Simulation summary

r2SCAN run on Ti3ZnGa2Al4 [Cmmm, No. 65] finished: bulk modulus B = 118 GPa
r2SCAN run on cubic antiperovskite Rb3AuO finished: bulk modulus B = 19 GPa
r2SCAN run on SrZnO2 [Pnma, No. 62] finished: bulk modulus B = 104 GPa
r2SCAN run on KScF4 [Cmcm, No. 63] finished: bulk modulus B = 43 GPa
r²SCAN+rVV10 run on K2Mg2W2O9 [P321] finished: bulk modulus B = 86 GPa
r²SCAN+rVV10 run on TaIrSi [F-43m, No. 216] finished: bulk modulus B = 233 GPa
PBE run on Heusler Ni2ZrSn finished: bulk modulus B = 148 GPa
r2SCAN run on CuTaS3 [Pnma, No. 62], NM calculation finished: bulk modulus B = 49 GPa
r2SCAN run on V4AlGeC2 [P-6m2, No. 187] finished: bulk modulus B = 193 GPa
PBE run on perovskite-type TmRh3B finished: bulk modulus B = 189 GPa
PBE run on GdTiC2 [R-3m, No. 166] finished: bulk modulus B = 166 GPa
r2SCAN run on WCoSi [Cmcm] finished: bulk modulus B = 305 GPa
r²SCAN+rVV10 run on RhPtAg2Cd4 [P4/mmm, No. 123] finished: bulk modulus B = 128 GPa
r²SCAN+rVV10 run on KVMoO6 [P2_1, No. 4] finished: bulk modulus B = 57 GPa
r²SCAN+rVV10 run on K2AuPSe4 [P2_1/m, No. 11] finished: bulk modulus B = 20 GPa
r2SCAN run on BaSc2OF6 [Cmcm, No. 63] finished: bulk modulus B = 101 GPa
r2SCAN run on LaIrBH [P4/nmm, No. 129] finished: bulk modulus B = 116 GPa
r2SCAN run on Ta2CuSnAs4 [I-42m, No. 121], NM calculation finished: bulk modulus B = 66 GPa
r2SCAN run on K2Sr2Mo3O12 [P1, No. 1] finished: bulk modulus B = 29 GPa
PBE run on β-Cr2N [P-31m], no spin finished: bulk modulus B = 288 GPa [lab value: Cr2N (P-31m): bulk modulus 275 GPa (powder, synchrotron X-ray diffraction in a diamond anvil cell)]
r²SCAN+U run on CoAlO3 [R-3] finished: bulk modulus B = 262 GPa
r2SCAN run on Zr2CoGe2 [C2/m, No. 12] finished: bulk modulus B = 146 GPa
r2SCAN run on Os6GaB3 [P-6m2, No. 187] finished: bulk modulus B = 342 GPa
r²SCAN+rVV10 run on Ti2Fe3Sb2 [R3m] finished: bulk modulus B = 146 GPa